{"formula": "Cu₂SiO₃", "sg": "Cmc2₁, No. 36", "xc": "HSE06+D3(BJ)", "remark": "without LO-TO splitting", "highest Γ-point phonon frequency [cm^-1]": 1178}
{"formula": "TiTaNbC₃", "sg": "P3̄m1, No. 164", "xc": "DFT (PBEsol)", "bulk modulus [GPa]": 308}
{"formula": "Sc2PdSi2", "sg": "P4/mbm", "xc": "DFT (r2SCAN)", "E_form [eV per atom]": -0.97}
{"formula": "Ba₃GeO", "sg": "Pm3̄m, No. 221", "xc": "DFT (r2SCAN)", "unit-cell parameter a [Å]": 5.374, "density [g/cc]": 5.355, "mean nearest-neighbour (NN) spacing [Å]": 2.910, "average distance from Ge to its 12 nearest neighbors [Å]": 3.800}
{"formula": "MgZnSSe", "sg": "P4̄m2, No. 115", "case": "+3% biaxial strain in (001), no Poisson relaxation", "xc": "DFT (r2SCAN)", "remark": "without LO-TO splitting", "highest Γ-point phonon frequency [cm^-1]": 356}
{"formula": "SiSn", "sg": "Cm", "case": "at 3 GPa", "xc": "hybrid DFT (HSE06)", "remark": "doubtful", "calculated minimum direct band gap [eV]": 0.491}
{"formula": "InAlBSb₃", "sg": "Pmn2₁, No. 31", "xc": "DFT (PBEsol)", "arithmetic mean of the Voigt and Reuss shear moduli [GPa]": 32.09, "Young's modulus (Voigt–Reuss–Hill average) [GPa]": 80.94, "ν_VRH": 0.261, "hardness (Vickers, empirical estimate) [GPa]": 4.846, "longitudinal sound velocity vl (polycrystalline) [km/s]": 4.274, "shear sound speed (polycrystalline) [km/s]": 2.430}
{"formula": "Au₃AgCu₂", "sg": "P4/mmm, No. 123", "case": "lattice fixed to that of Pd₃AgCu₂", "xc": "SG4", "DOS within ~0.2 eV of EF [states/eV per atom]": 0.258}
{"formula": "K₂PbGeBr₆", "sg": "R3, No. 146", "case": "3 GPa", "xc": "DFT (LDA)", "remark": "doubtful: it relaxed to a cell whose proportions differ from the given one's by over 8%", "volume [Å3/atom]": 28.8}
{"formula": "Cs₂HgIBr₃", "sg": "Immm, No. 71", "xc": "DFT (r2SCAN)", "E_form [eV per atom]": -1.46}
{"formula": "AgBC4N4", "sg": "P-43m", "xc": "vdW-DF3-opt2", "volume [Å3/atom]": 18.7}
{"formula": "KNa2As", "sg": "Fm-3m", "xc": "rSCAN", "volume [Å3/atom]": 24.7}
{"formula": "TiFeO₃", "sg": "Amm2, No. 38", "xc": "DFT (PBEsol)", "calculated band gap [eV]": 0.00}
{"formula": "Au₂Al", "sg": "I4/mcm, No. 140", "case": "lattice fixed to that of Au₂In", "xc": "hybrid DFT (HSE06)", "remark": "doubtful", "DOS within ~0.2 eV of EF [states/eV per atom]": 0.271}
{"formula": "Ga₄InAs₅", "sg": "I4̄m2, No. 119", "xc": "DFT (PBEsol)", "remark": "doubtful: the gap is so narrow that the bands may be crossed or inverted", "calculated minimum direct band gap [eV]": 0.137, "experimental value": "Ga0.8In0.2As (alloy, F-43m): band gap = 1.13 eV (film, 300 K, direct, epitaxial single crystal on (100) GaAs, n = 1e17 to 1e18 cm-3, electroreflectance)"}
{"formula": "Cu₃N", "sg": "Pm3̄m, No. 221", "case": "(001)-plane biaxial strain: +1.5%", "xc": "PBEsol+D3(BJ)", "remark": "without LO-TO splitting", "highest Γ-point phonon frequency [cm^-1]": 760, "experimental value": "Cu3N (cubic anti-ReO3, Pm-3m): highest zone-centre phonon = 629.1 cm⁻¹ (film, FTIR reflectivity and transmissivity)"}
{"formula": "InGaB₃Sb₅", "sg": "Cm, No. 8", "xc": "DFT (r2SCAN)", "E_form [eV per atom]": 0.26}
{"formula": "SrPbO₂", "sg": "Pmc2₁, No. 26", "xc": "rVV10", "calculated band gap [eV]": 1.13}
{"formula": "Sc₃ZnIn₃Si₂", "sg": "P6̄2m, No. 189", "xc": "PET-OMAD-S (machine-learned potential)", "bulk modulus [GPa]": 82}
{"formula": "MgTa₂Zr", "sg": "P4mm, No. 99", "xc": "DFT (PBEsol)", "calculated band gap [eV]": 0.00}
{"formula": "K₃Y₂LuTe₆", "sg": "C2/m, No. 12", "xc": "DFT (r2SCAN)", "E_form [eV per atom]": -1.65}
{"formula": "SrCoZn₆", "sg": "P4/mmm, No. 123", "xc": "DFT (r2SCAN)", "DOS within ~0.2 eV of EF [states/eV per atom]": 0.458, "spin polarization ratio near the Fermi energy [%]": -7.93, "highest spin moment of any atom [μ_B]": 1.696}
{"formula": "Sr3Ga3Ge2SbO14", "sg": "P321", "case": "+1.5% biaxial strain in the (0001) plane", "xc": "r²SCAN+D3(BJ)", "volume [Å3/atom]": 13.7}
{"formula": "Ba₄SeS₂Te", "sg": "Pmmm, No. 47", "case": "ε = +1.5% along [001], all other strain components zero", "xc": "DFT (LDA)", "calculated minimum direct band gap [eV]": 1.669}
{"formula": "Cu₂PtNi", "sg": "Pmmm, No. 47", "case": "lattice fixed to that of Ru₂PtNi", "xc": "DFT (PBEsol)", "magnetic moment [μB/atom]": 0.02}
{"formula": "ZnGePAs", "sg": "R3m, No. 160", "xc": "PET-OMAD-S (machine-learned potential)", "remark": "without LO-TO splitting", "highest Γ-point phonon frequency [cm^-1]": 371}
{"formula": "MnFe₂Ni", "sg": "R3̄m, No. 166", "xc": "PBEsol+DMFT", "largest persistent d-electron local moment in the paramagnet [μ_B]": 2.977, "largest instantaneous d-shell magnetic moment [μ_B]": 3.327}
{"formula": "Al₇PSb₆", "sg": "I4̄m2, No. 119", "xc": "DFT (PBEsol)", "remark": "doubtful", "average electronic part of the relative permittivity": 11.60, "n_avg (long-wavelength limit, mean over directions)": 3.406}
{"formula": "MgGa₂Se₄", "sg": "P4̄2m, No. 111", "xc": "DFT (r2SCAN)", "C33 [GPa]": 59.53, "C44 [GPa]": 25.65, "ν_VRH": 0.281, "longitudinal sound velocity vl (polycrystalline) [km/s]": 4.061, "shear sound speed (polycrystalline) [km/s]": 2.242, "elastic Debye temperature θD [K]": 253.2}
{"formula": "LuOs₂Al₂B", "sg": "P4/mmm, No. 123", "xc": "DFT (PBEsol)", "remark": "doubtful", "volume [Å3/atom]": 15.5}
{"formula": "LaZn₂GaGe", "sg": "Imm2, No. 44", "xc": "WC", "DOS within ~0.2 eV of EF [states/eV per atom]": 0.289}
{"formula": "NaTe", "sg": "C2/m, No. 12", "xc": "hybrid DFT (HSE06)", "volume [Å3/atom]": 30.8}